Calculated properties

La<sub>2</sub>Zr<sub>2</sub>O<sub>7</sub> (C2/m, No. 12) was studied in r2SCAN, where its volume equals 18.2 Å³ per atom. When La2Zr2O7 (Fd-3m) is measured, the volume is 14.35 Å³/atom (diffraction).
GeSi<sub>3</sub>C<sub>4</sub> (P-4m2, No. 115) (-3% uniaxial strain along [001]) was studied in PBEsol, where its lowest optical phonon at the zone centre (negative if imaginary) equals 209.9 cm⁻¹.
Within HSE06, IrCd<sub>2</sub> (Fm-3m, No. 225) (on the lattice of IrIn2) is found to have a density of states within about 0.2 eV of the Fermi level of 0.308 states/eV per atom and a mean Fermi velocity of 8.040 10⁵ m/s.
Within PBEsol, Ca<sub>2</sub>ZnTe<sub>2</sub>S (Immm, No. 71) is found to have a formation energy of -1.24 eV per atom.
PtNiSe<sub>4</sub> (P2/m, No. 10) (on the lattice of PtNiS4) was studied in HSE06+D3(BJ), where its density of states within about 0.2 eV of the Fermi level equals 0.284 states/eV per atom.
Within PBEsol, LaTaO<sub>4</sub> (P4/nbm, No. 125) is found to have a formation energy of -3.26 eV per atom.
CuInTeS (Cc, No. 9) was studied in r2SCAN, where its calculated band gap equals 0.49 eV.
YAgSeS (P3m1, No. 156) (+1% biaxial strain in the (0001) plane, other dimensions held) was studied in r2SCANh, where its calculated band gap equals 2.75 eV.
ScRuGe (P-62m) was studied in PBEsol, where its resistivity from phonons at 300 K (in the basal plane) equals 897.9 μΩ cm, its resistivity from phonons at 300 K (along c) equals 24.06 μΩ cm, its electron-phonon coupling constant λ equals 0.346 and its electrons' mean free path at 300 K equals 4.212 nm.
Y2Fe2CSi2 (C2/m) (at 4.5 GPa) was studied in PET-OMat-S (machine-learned potential), where its volume equals 14.9 Å³ per atom.
CaCd4Zn2 (I4/mmm) was studied in r2SCAN, where its density of states within about 0.2 eV of the Fermi level equals 0.284 states/eV per atom.
ScInSe2 (Amm2) (on the lattice of PrInSe2) was studied in PBEsol, where its mean distance to the nearest neighbour equals 2.734 Å and its mean distance from the Sc site to its 9 nearest neighbours equals 3.071 Å.
NaAgFeBr<sub>4</sub> (P2/m, No. 10) was studied in HISS, where its highest zone-centre vibration of the computed cell equals 196.2 cm⁻¹, its largest spin moment on one atom equals 3.743 μB and its energy of mixing from Ag2FeBr4 and Na2FeBr4 in the Cmmm structure equals 2.497 meV/atom.
LaYGeMoO8 (I-4) was studied in r2SCAN, where its hole mass (harmonic mean over directions) equals 2.505 m_e and its highest zone-centre vibration of the computed cell equals 887.5 cm⁻¹.
Mo<sub>4</sub>S<sub>3</sub>Se<sub>2</sub>Te<sub>3</sub> (P3m1, No. 156) was studied in HSE06, where its calculated band gap equals 0.36 eV.
TiAuAl (I4mm, No. 107) was studied in WC, where its density of states within about 0.2 eV of the Fermi level equals 0.568 states/eV per atom and its mean Fermi velocity equals 3.915 10⁵ m/s.